## Zn4SSe2Te in P3m1
PBEsol results
formation energy: -0.59 eV/atom

## Al4YInN6 in Cm
LDA results
remark: doubtful: it includes the strain energy of another functional's geometry
formation energy: -1.36 eV/atom

## Hf2MoN3 in P-3m1
LAK results
remark: doubtful: it includes the strain energy of another functional's geometry
formation energy: -1.24 eV/atom

## Ga3In5Ir4 in P-43m
AM05 results
remark: doubtful: it includes the strain energy of another functional's geometry
formation energy: -0.16 eV/atom

## Ga2TeSe in P-6m2, P-6m2 order with 35% unlike pairs
PBE+D3(BJ) results
formation energy: -0.41 eV/atom

## Ti2Ni in Fm-3m
PBEsol results
formation energy: 0.07 eV/atom
experimental value: Ti2Ni (Fd-3m): formation enthalpy -83.68 kJ/mol (298 K)

## Mg2ZrSnO6 in P4/mmm
SCAN results
remark: doubtful: it includes the strain energy of another functional's geometry
formation energy: -2.26 eV/atom

## BiPN2Cl4 in Cm
LDA results
remark: doubtful: it includes the strain energy of another functional's geometry
formation energy: -0.27 eV/atom

## monoclinic HfO2 in P21/c
LDA results
formation energy: -4.02 eV/atom
experimental value: formation enthalpy -3.845 eV/atom (monoclinic, 298 K)

## MgSn2O4 in R3m
LDA results
formation energy: -1.96 eV/atom

## Cr2Te3 (chromium(III) telluride) in R-3
PBE+D2 results
formation energy: -0.19 eV/atom

## Al2GaN2As in Cm
PBE+D3(BJ) results
remark: doubtful: it includes the strain energy of another functional's geometry
formation energy: -0.61 eV/atom

## CsMgI3 (cesium magnesium iodide) in P63/mmc
LDA results
remark: doubtful: it includes the strain energy of another functional's geometry
formation energy: -1.59 eV/atom

## Zn2MgS3 in Cm, Cm order
PET-OMat-S (machine-learned potential) results
formation energy: -1.01 eV/atom

## In2AlB3N6 in P-6
PET-OMAD-S+D3(BJ) (machine-learned potential) results
formation energy: -0.48 eV/atom

## Mo3TaSe5Te3 in Pm
PBE+D3(BJ) results
formation energy: -0.53 eV/atom

## AlB2-type niobium diboride in P6/mmm
optB88-vdW results
remark: doubtful: it includes the strain energy of another functional's geometry
formation energy: -0.69 eV/atom
experimental value: formation enthalpy -246.9 kJ/mol (hexagonal)

## SnTiS in P3m1
r²SCAN results
remark: doubtful: it includes the strain energy of another functional's geometry
formation energy: -0.70 eV/atom

## Ge2Ti2Te5 in P-3m1
r²SCAN+rVV10 results
remark: doubtful: it includes the strain energy of another functional's geometry
formation energy: -0.36 eV/atom

## NiCo2Rh in P4/mmm
PET-OMat-S (machine-learned potential) results
formation energy: 0.06 eV/atom

## TiSiO4 (titanium orthosilicate) in F-43m
LAK results
formation energy: -3.14 eV/atom

## Al7GaAg4 in R3m
MACE-MPA-0 (machine-learned potential) results
formation energy: 0.01 eV/atom

## YTaO4 (yttrium tantalate) in I-4m2
PBE results
remark: doubtful: it includes the strain energy of another functional's geometry
formation energy: -3.18 eV/atom
experimental value: YTaO4 (M' monoclinic, P2/c): formation enthalpy -2067 kJ/mol (powder, 298 K, oxide melt solution calorimetry with literature oxide enthalpies)

## Hg3Ca2Si in R-3m
LDA results
remark: doubtful: it includes the strain energy of another functional's geometry
formation energy: -0.34 eV/atom

## Pt5Co4Fe3 in Pmmm
LDA results
remark: doubtful: it includes the strain energy of another functional's geometry
formation energy: -0.06 eV/atom

## RuHfSr2O6 in I4/m
LDA results
remark: doubtful: it includes the strain energy of another functional's geometry
formation energy: -3.10 eV/atom

## Ni2Pt3RhFe2 in Cmmm
SevenNet-0 (machine-learned potential) results
formation energy: -0.14 eV/atom

## MoWSe2Te2 in P-6m2
LDA results
formation energy: -0.40 eV/atom

## Pt2Fe3 in I4/mmm
PET-OMat-S (machine-learned potential) results
formation energy: -0.11 eV/atom

## Cr2Mo4CN in P-3m1
PET-OMat-S (machine-learned potential) results
formation energy: 0.14 eV/atom

## Pt3Co5Fe2 in P3m1
SevenNet-0 (machine-learned potential) results
formation energy: 0.11 eV/atom

## TaNb2TiO8 in Pm
r²SCAN results
formation energy: -2.97 eV/atom